{"formula": "CaCd2La", "sg": "Fm-3m", "xc": "r²SCAN", "remark": "without LO-TO splitting", "highest optical phonon frequency at Γ [cm^-1]": 159}
{"formula": "rock-salt ZnSe", "case": "+1% biaxial strain in the (001) plane", "xc": "PET-OMat-S (machine-learned potential)", "remark": "without LO-TO splitting", "highest optical phonon frequency at Γ [cm^-1]": 39, "observed": "unstrained ZnSe (zinc blende, F-43m): highest zone-centre phonon 205 cm⁻¹ (powder, 300 K, Raman scattering)"}
{"formula": "Au3AsSe4", "sg": "P-43m", "xc": "PBEsol", "remark": "without LO-TO splitting", "highest optical phonon frequency at Γ [cm^-1]": 186}
{"formula": "CaNaCO3F", "sg": "P-6m2, no. 187", "xc": "PBEsol", "remark": "without LO-TO splitting", "highest optical phonon frequency at Γ [cm^-1]": 1450}
{"formula": "Sr2MgSb2", "sg": "Cmc21", "xc": "HSE06", "remark": "without LO-TO splitting", "highest optical phonon frequency at Γ [cm^-1]": 253}
{"formula": "Ni2ZnSb", "sg": "Fm-3m, no. 225", "xc": "PBEsol", "remark": "without LO-TO splitting", "highest optical phonon frequency at Γ [cm^-1]": 180}
{"formula": "AlB2-type ScB2", "sg": "P6/mmm, no. 191", "case": "-1.6% biaxial strain in the (0001) plane", "xc": "r²SCAN", "remark": "without LO-TO splitting", "highest optical phonon frequency at Γ [cm^-1]": 816}
{"formula": "InLi2BS4", "sg": "I-4, no. 82", "xc": "MACE-MPA-0+D3(BJ) (machine-learned potential)", "remark": "without LO-TO splitting", "highest optical phonon frequency at Γ [cm^-1]": 589}